With r2SCAN, we obtain for rhombohedral Zr2Co3Al (No. 166) a cell volume per atom of 14.2 Å³ per atom.
In the lab, unstrained Bi3S3O2 (I4/mmm) shows a volume of 20.31 Å³/atom (diffraction). Calculations on tetragonal Bi3S3O2 (No. 139) (-1.5% uniaxial deformation along [100]) with PET-OMAD-S+D3(BJ) (machine-learned potential) yield a cell volume per atom of 19.5 Å³ per atom.
With r2SCAN+rVV10, we obtain for orthorhombic WCo (No. 51) (biaxial ε∥ = -0.75%, (001) plane) a cell volume per atom of 12.5 Å³ per atom.
With HSE06, we obtain for orthorhombic ordered K0.5Na0.5CaClBr2 (No. 38) a cell volume per atom of 30.1 Å³ per atom.
With r2SCAN, we obtain for cubic Nb6MoPt (No. 200) a cell volume per atom of 17.5 Å³ per atom.
In experiments on Na2TiF6 (P-3m1), the volume is 13.93 Å³/atom (diffraction). Calculations on trigonal Na2TiF6 (No. 162) with r2SCAN yield a cell volume per atom of 12.7 Å³ per atom.
With HSEsol, we obtain for tetragonal Fe5NiGa2 (No. 139) (remark: doubtful: the cell isn't fully relaxed) a cell volume per atom of 12.2 Å³ per atom.
Calculations on V6RhNi (Pm-3) with PET-OMat-S (machine-learned potential) yield a cell volume per atom of 13.2 Å³ per atom.
With PET-MAD-S 1.6 (machine-learned potential), we obtain for tetragonal In4GeSb2Te (No. 121) a cell volume per atom of 33.7 Å³ per atom.
With PBEsol, we obtain for orthorhombic NbSi (No. 63) a cell volume per atom of 15.1 Å³ per atom.
With r2SCAN+D3(BJ), we obtain for trigonal Zr3S4Se2 (No. 156) a cell volume per atom of 23.7 Å³ per atom.
Calculations on tetragonal TiRu5Si4 (No. 123) with r2SCAN yield a cell volume per atom of 12.8 Å³ per atom.